Computed values

L10 PtHg was studied in r2SCAN, where its volume equals 18 Å³ per atom. In experiments on PtHg (P4/mmm), the volume is 16.88 Å³/atom (diffraction).
thortveitite-type scandium digermanate was studied in rigid-ion Morse (force field), where its volume equals 13 Å³ per atom.
NaBa₄Ta₃O₁₂ (Im3̄m, cubic) was studied in r²SCAN+rVV10, where its volume equals 14 Å³ per atom.
Cu₃AgAl₄O₈ (R3̄m, rhombohedral) was studied in MACE-MPA-0 (machine-learned potential), where its volume equals 11 Å³ per atom.
Within PBEsol, lead(II) telluride (PbTe) (P6₃/mmc, hexagonal) is found to have a volume of 34 Å³ per atom. As measured, PbTe (Fm-3m) has a volume of 33.36 Å³/atom (120 K, diffraction).
Fe₉AlGa₂ (P3̄m1, trigonal) was studied in r²SCAN+rVV10, where its volume equals 12 Å³ per atom.
Sc₂Ni₄Pt₄ZnAu (Pmm2, orthorhombic) was studied in r2SCAN, where its volume equals 15 Å³ per atom.
Within r2SCAN, Na₂MoCl₂F₄ (C2/m, monoclinic) is found to have a volume of 18 Å³ per atom.
Within PET-OMat-S (machine-learned potential), Cu₄CaCdSi₂Te₈ (Amm2, orthorhombic) is found to have a volume of 29 Å³ per atom.
Ta₂NbW₂Mo₄ (C2/m, monoclinic) was studied in r2SCAN, where its volume equals 16 Å³ per atom.
Within PET-OMat-S (machine-learned potential), Li3AcAs2 (C2/m) is found to have a volume of 21 Å³ per atom.
ZrSnPtS6 (Cm) was studied in rVV10, where its volume equals 22 Å³ per atom.